Crystal & Symmetry & Case & Functional & Remark & Result & measured \\
\hline
Be$_{4}$Sr$_{2}$BaSi$_{4}$B$_{4}$O$_{21}$ & Pmn2$_{1}$, #31 & - & DFT (r2SCAN) & - & ε(0) 10.1 & - \\
TcMo$_{9}$Ti$_{2}$ & P-3m1, #164 & - & DFT (r2SCAN) & - & incompressibility 246 GPa & - \\
hexagonal dysprosium manganite & P6$_{3}$cm, #185 & - & r2SCAN+U & - & average volume per atom 12.4 A^3/atom & volume 12.64 Å³/atom (diffraction) \\
Sn$_{4}$O$_{7}$ & P2$_{1}$/c, #14 & - & DFT (r2SCAN) & - & average volume per atom 13.5 A^3/atom & - \\
KHI$_{2}$ & Pmn2$_{1}$, #31 & - & r2SCANh & without LO-TO splitting & highest phonon wavenumber at q = 0 (without LO–TO splitting) 1436 1/cm & - \\
V$_{2}$TlO$_{5}$ & P2$_{1}$/c, #14 & - & r2SCAN+U & - & crystal density 4.99 g/cm^3; decomposition energy (negative if stable) 0 meV atom⁻¹ & - \\
TlLiS & R-3m, #166 & - & vdW-DF-cx & - & crystal density 5.87 g/cm^3; decomposition energy (negative if stable) 20 meV atom⁻¹ & - \\
NbZnMgO$_{2}$F$_{3}$ & Pmn2$_{1}$, #31 & - & DFT (r2SCAN) & - & calculated band gap 1.74 eV & - \\
Li3MgZrNb3W4O24 & R3 & - & r2SCAN, for one domain at 0 K & - & unsigned longitudinal piezoelectric modulus d in the c direction 8.5 pC/N & - \\
pyrite-type silicon(IV) oxide & Pa-3, #205 & - & r2SCAN0 & - & ΔH$_{f}$ -2.55 eV/atom & SiO2 (trigonal, P3121): formation enthalpy -910.86 kJ/mol, or -3.1468 eV/atom (298 K) \\
Li2Ca2Cu3Zn12 & R-3m & - & DFT (r2SCAN) & - & total magnetic moment per atom 0.00 μB per atom & - \\
V$_{4}$MnZnK$_{4}$O$_{14}$ & P-4, #81 & temperature: 300 & Boltzmann equation in the hybrid HSE06 & without scattering by spins & HSE06 lattice thermal conductivity κ$_{lat}$ at 300 K, averaged over x, y and z 0.77 W/(m·K); LTC in the most thermally resistive direction at 300 K from the phonon Boltzmann equation at the HSE06 level 0.47 W/(m·K); max/min LTC anisotropy at 300 K (DFT-HSE06 + BTE) 1.97 & - \\
(001) AlCr$_{2}$Si$_{3}$ surface & P4mm, #99 & - & DFT (r2SCAN) & - & E$_{surf}$ 1.90 J/m^2 & - \\
nitryl fluoride & Aea2, #41 & - & the Bethe-Salpeter equation for an X-ray absorption spectrum (on r2SCAN's bands) & - & BSE absorption cross-section at the first F K-edge peak 4.36 Mb & - \\
KLa2Ga3Ge5As4O2 & P21/m & temperature: 300 & DFT (r2SCAN) & - & lattice contribution to the c-axis thermal conductivity at 300 K from Boltzmann transport theory at the r2SCAN level 2.16 W/(m·K) & - \\
tetrafluorophosphorane & P2$_{1}$/c, #14 & - & r2SCAN+rVV10 & without LO-TO splitting & highest phonon wavenumber at q = 0 (without LO–TO splitting) 2632 1/cm & - \\